First-principles data

Calculations on L12-ordered Au<sub>3</sub>Cu with DFT (PBEsol) yield a lattice constant a of 3.974 Å. In experiments on it, a = 3.985 Å (cP4).
With DFT (PBEsol), we obtain for the As<sub>Se</sub> defect in Hg<sub>3</sub>SeTe<sub>2</sub> in I-4m2 (substitution level 1/5) (remark: doubtful) a net spin moment of the cell of 0.410 μB and a largest spin moment on one atom of 0.046 μB.
Calculations on the (110) surface of AuAgIn in F-43m (11.3 Å film) with DFT (PBEsol) yield a surface energy of 0.79 J/m2.
With r2SCAN meta-GGA, we obtain for PdHg<sub>2</sub>Al in Pm a computed band gap of 0.00 eV.
With EAM (force field), we obtain for TiTaW<sub>2</sub> in Cmm2 a bulk modulus of 204 GPa.
Calculations on In<sub>2</sub>GaAl<sub>3</sub>Sb<sub>6</sub> in Cm with DFT (PBEsol) yield a computed widest gap near the Fermi level of 0.405 eV and a computed gap between filled and empty levels of 0.405 eV.
Calculations on a 2D sheet of HfZr<sub>2</sub>Se<sub>6</sub> in C2/m (1-layer) with PBE+D3(BJ) yield a mean distance to the nearest neighbour of 2.680 Å, a height between the outermost atoms of 3.196 Å, a lattice constant a of 3.751 Å and a lattice constant b of 19.45 Å.
With PBE+U, we obtain for a film with its surfaces parallel to the (101) planes of copper(II) oxide (approx. thickness 8 Å, S instead of the outermost O) a density of states within about 0.2 eV of the Fermi level of 0.280 states/eV per atom, a spin polarisation near the Fermi level of 4.17 % and a largest spin moment on one atom of 0.565 μB.
Calculations on rocksalt lutetium mononitride(001) (film 4.7 angstroms in thickness) with PBE+rVV10L yield an electron affinity of 2.36 eV.
With GFN1-xTB (tight binding), we obtain for P substituting for S (site 2 of 3) in WMo2S3Se3 in Cm (16.7% P) a computed widest gap near the Fermi level of 0.841 eV and a computed gap between filled and empty levels of 0.000 eV.
With PET-OMAD-S (machine-learned potential), we obtain for CdAlGaTe<sub>4</sub> in I-4 a volume of 31.5 Å³/atom.
With PBE+D3(BJ), we obtain for the v<sub>S</sub><sup>0</sup> defect in ordered In<sub>0.25</sub>Ga<sub>0.75</sub>Se<sub>0.75</sub>S<sub>0.25</sub> in P3m1 (biaxial ε<sub>∥</sub> = +2%, (0001) plane in the ordered lattice's basis, cell size 32 atoms, μ<sub>i</sub> at pure-element values) a defect formation energy of 3.43 eV.
With PBE+D3(BJ), we obtain for the C<sub>N</sub> defect (site 6 of 8) in ordered Ge<sub>0.5</sub>Si<sub>2.5</sub>N<sub>4</sub> in Pm (substitution level 1/24) (remark: doubtful: it includes the strain energy of another functional's geometry) a substitution energy of 3.44 eV.
With DFT (PBE), we obtain for ordered TiSi<sub>0.5</sub>Ge<sub>0.5</sub>(010) in P-6m2 (film 7.0 angstroms in thickness) a density of states within about 0.2 eV of the Fermi level of 1.068 states/eV per atom.
Calculations on the Ni<sub>Cr</sub> defect in chromium trifluoride in R-3c (substitution level 1/8) with vdW-DF yield a net spin moment of the cell of 22 μB and a largest spin moment on one atom of 2.740 μB.
With DFT (PBEsol), we obtain for WCrSi4 in C2/m a density of states within about 0.2 eV of the Fermi level of 0.127 states/eV per atom.
Calculations on Mg<sub>3</sub>O<sub>2</sub>Se(11-20) in P-3m1 (film 6.6 angstroms in thickness) with DFT (PBE) yield a surface energy of 0.46 J/m2.
Calculations on Pd<sub>5</sub>PtGe<sub>3</sub>(010) in Amm2 (film 11.5 angstroms in thickness) with DFT (PBEsol) yield a density of states within about 0.2 eV of the Fermi level of 0.296 states/eV per atom.
Calculations on a sheet of TaNbW2S8 with DFT (PBEsol) yield a density of states within about 0.4 eV of the Fermi level of 0.423 states/eV per atom and an energy of mixing from NbWS4 and TaWS4 as such sheets of -0.351 meV/atom.
Calculations on the Sb<sub>Pt</sub> defect (next to 2 S and 4 Se) in ordered PtS<sub>0.5</sub>Se<sub>1.5</sub> in Pm (substitution level 1/8) with rev-vdW-DF2 yield a density of states within about 0.4 eV of the Fermi level of 0.269 states/eV per atom.
Calculations on InBP<sub>2</sub> in R3m with DFT (PBEsol) yield a density of states within about 0.4 eV of the Fermi level of 0.096 states/eV per atom.
With PET-MAD-S 1.6+D3(BJ) (machine-learned potential), we obtain for AgBiPCl in R3m a shear modulus (Hill average) of 7.83 GPa, a Young's modulus (Hill average) of 22.35 GPa, an elastic constant C11 of 74.60 GPa, an elastic constant C12 of 42.83 GPa, an elastic constant C13 of 45.14 GPa and an elastic constant C33 of 52.89 GPa.
With HSE06@PBE, we obtain for a 2D sheet of ordered Sn<sub>0.5</sub>Ge<sub>0.5</sub>Se in P2<sub>1</sub>/m (2L) an electron affinity of 3.84 eV.
With DFT (PBE), we obtain for In<sub>3</sub>AlGaN<sub>2</sub>As<sub>3</sub>(010) in Cm (film 5.8 angstroms in thickness) an ionization energy of 4.96 eV.
Calculations on orthorhombic nickel germanide(001) (film 5.7 angstroms in thickness) with PET-OMat-S (machine-learned potential) yield a surface energy of 1.18 J/m2.
With PBE+D3(BJ), we obtain for a 2D sheet of antimony(III) selenide in Pnma (1-layer) a mean distance to the nearest neighbour of 2.716 Å, a height between the outermost atoms of 6.250 Å, a lattice constant a of 3.991 Å and a lattice constant b of 9.717 Å.
With r2SCAN meta-GGA, we obtain for zincblende tin carbide(110) (7.1 Å thick hydrogen-passivated film) a computed smallest direct gap of 2.472 eV.
Calculations on AuSn<sub>2</sub>(111) in Fm-3m (film 15.4 angstroms in thickness) with DFT-LDA (remark: doubtful) yield a density of states within about 0.2 eV of the Fermi level of 0.549 states/eV per atom.
With DFT (PBE), we obtain for rhombohedral perovskite lanthanum gallate(11-20) (film 11.2 angstroms in thickness) an ionization energy of 6.10 eV.
With r2SCAN meta-GGA, we obtain for Cu<sub>6</sub>GaSn in P-6m2 a density of states within about 0.4 eV of the Fermi level of 0.271 states/eV per atom.
Calculations on lutetium tantalate in I4<sub>1</sub>/amd with MACE-MPA-0 (machine-learned potential) yield a volume of 14.4 Å³/atom. When LuTaO4 (P2/c) is measured, the volume is 11.92 Å³/atom (diffraction).
Calculations on a neutral Sb vacancy (site 3 of 4) in Sb4Te3Se3 in P1 (30-atom cell, from the pure elements) with r2SCAN meta-GGA (remark: doubtful: it includes the strain energy of another functional's geometry) yield a defect formation energy of 0.91 eV.